{"compound": "HfZrBr4F2", "space_group": "P2/m", "method": "r2SCAN+rVV10", "formation energy [eV/atom]": -2.31}
{"compound": "Cu2S (dicopper sulfide)", "space_group": "C2/c", "method": "DFT (r2SCAN)", "density [g/cm³]": 5.43, "energy above competing phases [meV/atom]": 34, "cohesive energy [eV/atom]": 3.77, "experiment": "Cu2S (chalcocite, orthorhombic): density 5.6 g/cm³; Cu2S (phase not stated): cohesive energy 3.55 eV per atom (heats of formation)"}
{"compound": "CsLu3O5", "space_group": "P-6m2", "method": "r2SCAN+rVV10", "density [g/cm³]": 8.66, "cohesive energy [eV/atom]": 6.60}
{"compound": "SrAg2Se2", "space_group": "I4/mmm", "method": "HSEsol", "volume [Å³/atom]": 22.8}
{"compound": "Li2NbV3O8", "space_group": "P4_332", "system": "element: Li", "method": "r2SCAN+U", "largest strain on filling it with Li [%]": 1.2, "mean voltage of filling it with Li [V]": 0.98, "capacity on filling it with Li [mAh/g]": 17}
{"compound": "AgCuF4", "space_group": "P-1", "method": "DFT (r2SCAN)", "formation energy [eV/atom]": -1.57}
{"compound": "BaICl", "space_group": "P63/mmc", "method": "HSE06+D3", "volume [Å³/atom]": 34.4}
{"compound": "rutile cobaltous fluoride", "system": "double counting: following, kelvin: 600", "method": "PBEsol+DMFT at 600 K", "magnetic ions' share of the states at the poorer edge of the gap by DMFT, taken as 0 if there is no gap or a wide band sets it [%]": 93, "mean lasting moment of the Co atoms by DMFT [μB]": 2.9}
{"compound": "Na3PdO2", "space_group": "Ibam", "method": "DFT (r2SCAN)", "volume [Å³/atom]": 13.7}
{"compound": "NOF (nitrosyl fluoride)", "space_group": "Pnma", "method": "HSE06+D3", "formation energy [eV/atom]": -0.40}
{"compound": "NaLuF4", "space_group": "P4/mmm", "method": "DFT (r2SCAN)", "shear modulus [GPa]": 41.9, "Young's modulus [GPa]": 107}
{"compound": "Mo3Si2N6", "space_group": "P-3m1", "method": "DFT (r2SCAN)", "density [g/cm³]": 6.28, "cohesive energy [eV/atom]": 5.87, "states at Fermi level [per eV per atom]": 0.18}
{"compound": "(H3O)UO2(PO4)", "space_group": "P2_1", "method": "r2SCAN+rVV10", "formation energy [eV/atom]": -2.20}
{"compound": "MoTe2 (molybdenum(IV) telluride)", "space_group": "P6_3/mmc", "method": "hybrid DFT (HSE06)", "calculated band gap [eV]": 1.34, "experiment": "MoTe2 (2H, P63/mmc): band gap 0.88 eV (300 K, infrared measurement at ambient conditions)"}
{"compound": "TiIrGe", "space_group": "Pnma", "method": "DFT (r2SCAN)", "formation energy [eV/atom]": -0.78}
{"compound": "Hg4I7Br", "space_group": "Pmm2", "method": "r2SCAN+D3", "density [g/cm³]": 6.13, "energy above competing phases [meV/atom]": 8}
{"compound": "NaOH", "space_group": "R3m", "method": "hybrid DFT (HSE06)", "calculated band gap [eV]": 5.53}
{"compound": "Nd2CoNiGa2", "space_group": "Pmc21", "method": "DFT (PBE)", "volume [Å³/atom]": 19.2}
{"compound": "MoF3 (molybdenum(III) fluoride)", "space_group": "Pm-3m", "method": "r2SCAN linear response, Monte Carlo", "Néel temperature by linear response [K]": 410, "experiment": "MoF3 (R-3c): Néel temperature 185 K"}
{"compound": "Tm2Ir5B2", "space_group": "R-3m", "method": "DFT (PBE)", "shear modulus [GPa]": 96.4, "Young's modulus [GPa]": 253}
{"compound": "Sr2Mg2Pd6Pt3Al6", "space_group": "R-3m", "method": "DFT (PBE)", "formation energy [eV/atom]": -0.83}
{"compound": "MgVO2", "space_group": "R-3m", "method": "r2SCAN+U", "density [g/cm³]": 4.61, "energy above competing phases [meV/atom]": -2}
{"compound": "LiFe6Sn2Ge4", "space_group": "P6/mmm", "method": "DFT (r2SCAN)", "volume [Å³/atom]": 14.8}
{"compound": "TlZn2InF6", "space_group": "Fm-3m", "method": "PBE0", "volume [Å³/atom]": 14.3}